Volume: calculated and measured

Ba4Fe2S4I5 (I4/m)
- calculated, r2SCAN+rVV10: 32.44 Å³/atom
- calculated, r2SCAN: 33.37 Å³/atom
- calculated, PBE: 33.09 Å³/atom
- expt.: 32.34 Å³/atom (153 K, diffraction)

Os3H2C8O8S2 (C2/c)
- calculated, r2SCAN+rVV10: 15.22 Å³/atom
- expt.: 16.31 Å³/atom (diffraction)

LaCoO3 (C2/c)
- calculated, r2SCAN+U: 11.87 Å³/atom
- calculated, HSE06: 11.32 Å³/atom
- calculated, r2SCANh: 11.35 Å³/atom
- expt.: 11.11 Å³/atom (diffraction)

Ho3Mn3Ga2Si (P-62m)
- calculated, r2SCAN: 19.66 Å³/atom
- expt.: 19.67 Å³/atom (diffraction)

LiBiF4 (I41/a)
- calculated, r2SCAN: 12.98 Å³/atom
- calculated, HSE06: 13.11 Å³/atom
- calculated, PBEsol: 13.02 Å³/atom
- expt.: 13.25 Å³/atom (diffraction)

PrPt2 (Fd-3m)
- calculated, LDA: 18.83 Å³/atom
- calculated, PBE: 20.06 Å³/atom
- calculated, r2SCAN: 19.66 Å³/atom
- expt.: 19.09 Å³/atom (diffraction)

NbRhSn (F-43m)
- calculated, PBEsol: 19.16 Å³/atom
- calculated, HSE06: 19.24 Å³/atom
- calculated, LDA: 18.75 Å³/atom
- expt.: 19.21 Å³/atom (diffraction)

B2 AuCd (Pm-3m)
- calculated, PBE: 19.42 Å³/atom
- calculated, LDA: 17.69 Å³/atom
- calculated, PBEsol: 18.29 Å³/atom
- expt.: 18.30 Å³/atom (diffraction)